- lutetium pyrogermanate (C2/m): HISS transverse speed of sound in a polycrystal 2.985 km/s, elastic Debye temperature 418.1 K
- VWN2 (P-62m): DFT-PBEsol volume 9.3 Å³/atom
- AlGa2B2P5 (R3m): LAK volume 17.2 Å³/atom
- orthorhombic chromium monoboride: DFT-PBEsol (remark: without LO-TO splitting) highest zone-center phonon 841 cm-1
- H4NF-III, applied [110]–[001] shear of +4.5%: DFT-HSE06 calculated band gap 8.55 eV
- titanium monoxide (P-6m2): vdW-DF2 volume 10.4 Å³/atom [measured: TiO (Fm-3m): volume 9.89 Å³/atom (diffraction)]
- RuMoTaW (P4mm): SevenNet-l3i5 (machine-learned potential) formation energy -0.16 eV/atom
- CuIn (P6/mmm): DFT-r2SCAN density of states within about 0.2 eV of the Fermi level 0.316 states/eV per atom